| Compound | Space group | experimental value | Method | Volume [Å³ per atom] |
|---|---|---|---|---|
| CoAu2Te5 | P-1, No. 2 | - | r2SCAN+rVV10 | 26 |
| TiGeO3 | R-3, No. 148 | - | r2SCAN | 15 |
| Ag2TaSbO6 | Imm2 | - | r2SCAN | 14 |
| Cs2CuF6 | I4/mmm | Cs2CuF6 (Fm-3m): volume = 19.41 Å³/atom (diffraction) | r2SCAN | 20 |
| Ni18AlO38 | P-3, No. 147 | - | r2SCAN | 10 |
| Mg2PdF6 | P-31m, No. 162 | - | r2SCAN | 12 |
| HgReCl6 | R3 | - | r2SCAN+rVV10 | 26 |
| MgRu3Sb3 | Pm, No. 6 | - | r2SCAN+rVV10 | 18 |